Simulation summary

Compound  Space group  System  Functional  Remark  Result  measured
tetragonal Ba₄PbHf₅O₁₅  P4/mmm  at the lattice parameters of Ba₄PbTi₅O₁₅  mBJ  -  directional harmonic mean hole mass ⟨1/mh*⟩⁻¹ 1.296 m₀  -
PbGeAs₂  -  isolated sheet, at the lattice parameters of PbSiAs₂  PBE+D3(BJ)  doubtful  work function φ 3.74 eV  -
tetragonal ordered KAgSe₀.₅Te₀.₅  P4mm  +0.8% uniaxial deformation along [001]  GGA-PBEsol  -  E_strained − E_unstrained 0.142 meV/atom; applied uniaxial stress (σ > 0 for tension) 0.225 GPa  -
GeSe  -  sheet, +1.5% biaxial strain in its plane  PET-OMAD-S (machine-learned potential)  -  minimum optical phonon frequency ω_min at the Γ point (imaginary modes negative) 73.68 1/cm  -
SnWO5  Pm  +1.8% shear strain between [100] and [010]  LDA  doubtful: the cells may differ in a second way, such as a distortion that only some of them made, so their differences needn't come from the stated change  directional harmonic mean hole mass ⟨1/mh*⟩⁻¹ 2.181 m₀  -
hexagonal CaZrAg₂Pb₂  P6̄2m  -  PET-MAD-S 1.6 (machine-learned potential)  -  minimum optical phonon frequency ω_min at the Γ point (imaginary modes negative) 27.08 1/cm  -
beta-Sn  I4₁/amd  under uniaxial strain of -2.4% in the [110] direction, other dimensions fixed  GGA-PBEsol  without LO-TO splitting  highest optical phonon frequency at Γ 139 1/cm  Sn (β-Sn, I41/amd): highest zone-centre phonon 126.6 cm⁻¹ (Γ5 mode, zero-pressure value of fit to pressure data, Raman spectroscopy)
hexagonal K₃Sb  -  -  PET-OMAD-S (machine-learned potential)  -  volume 41.7 Å³ per atom  volume 42.02 Å³/atom (diffraction)